Calculated properties

crystal	space group	system	method	remark	E_vac − EF [eV]	expt.
Li	#225	(110) slab, t_film = 9.2 Å	r2SCAN meta-GGA	-	3.05	Li (Im-3m): work function 2.93 eV (polycrystal, field emission)
IrPt3	P4/mmm	(110) surface, 5.9 Å film	optB88-vdW	-	5.89	-
4H-Ag	P63/mmc	(0001) surface, 16.5 Å film	r2SCAN meta-GGA	-	4.37	Ag (phase not stated): work function 4.26 eV (polycrystal, not well substantiated, photoelectric)
MoNW	#119	(100) slab, t_film = 8.5 Å	rSCAN	-	4.08	-
TaC	-	(11-20) film, about 8 Å thick, with Nb for the outermost Ta	PW91	-	3.77	-
CoNiSi₂	#4	(001) slab, t_film = 4.4 Å	GGA-PBEsol	-	4.81	-
B27-BTi	-	(001) slab, t_film = 4.5 Å	revPBE	-	3.28	-
Ru2Al3	I4/mmm	(001) surface, 14.3 Å film	GGA-PBEsol	-	3.33	-
ordered PtGe₀.₅Si₀.₅	-	film, in (010) orientation,, about 12 Å thick, orientation given in the ordered crystal's axes, with tin in place of the outermost germanium	GGA-PBE	-	4.43	-
AsGaSn₂Y₂	#38	(010) slab, t_film = 6.6 Å	GGA-PBEsol	-	3.86	-
CdSi₃Sr	#107	(100) slab, t_film = 7.0 Å	revPBE+D3(BJ)	-	3.45	-
Al₂AsGaSr	#156	(112̄0) slab, t_film = 6.4 Å	r2SCAN meta-GGA	-	3.76	-
PdS₆Ta₂	-	atomically thin sheet	GGA-PBEsol	-	5.52	-
BeC₄S₄Si₄Zn₃	-	atomically thin sheet	PBE+D3(BJ)	doubtful	3.98	-
PVZr	#62	(001) slab, t_film = 3.9 Å	r2SCAN meta-GGA	-	3.86	-
Al₂Ru	#225	(111) slab, t_film = 13.3 Å	GGA-PBE	-	4.47	-
WMo4C5	Amm2	(010) surface, 14.5 Å film	r2SCAN meta-GGA	-	4.22	-
GeHfNiSi	#11	(010) slab, t_film = 5.5 Å	r2SCAN meta-GGA	-	4.47	-
IrPd3	P21/m	(010) surface, 3.9 Å film	DFT-LDA	-	5.42	-
cubic CNb	-	(001) slab, t_film = 9.0 Å	DFT-LDA	-	3.93	CNb (Fm-3m): work function 3.8 eV
Mn2CoNiP2	P21/m	(010) surface, 3.4 Å film	revPBE	-	4.24	-
Sb	-	film, in (101̄1) orientation,, ca. 11 Å thick	PBE+D3(BJ)	doubtful: a label or description may not fit the structure that was computed	4.52	-
N₂NbTi	#187	(112̄0) slab, t_film = 8.7 Å	GGA-PBE	-	3.90	-
C₂WZr	#187	(112̄0) slab, t_film = 9.3 Å	GGA-PBEsol	-	3.89	-
ordered Ge₀.₅Si₀.₅P	#8	(010) slab, t_film = 8.6 Å	BLYP	-	4.66	-
ordered TiSi₀.₅Ge₁.₅	#5	(100) slab, t_film = 6.4 Å	GGA-PBEsol	-	4.32	-
bcc Mo	-	(111) slab, t_film = 4.5 Å	GGA-PBEsol	doubtful	3.97	work function 4.37 eV (single crystal, (111) face, recommended from several methods)
Li2AgIn	F-43m	(110) surface, 11.5 Å film	r2SCAN meta-GGA	-	3.88	-
InLa₃	-	film, in (111) orientation,, approximately 9 Å thick, with Al on the outermost In sites	optB88-vdW	-	3.28	-
AlZr₃	-	film, in (0001) orientation,, approximately 10 Å thick, with Nb on the outermost Zr sites	r2SCAN meta-GGA	-	4.34	-
PdAuIn4Sb4	C222	(010) surface, 17.7 Å film	GGA-PBEsol	-	4.20	-
4Ha-NbSe₂	-	atomically thin sheet, layer count 4	PBE+D3(BJ)	doubtful: the result may have an error that comes from the set-up or the analysis	5.56	NbSe2 (P63/mmc): work function 5.9 eV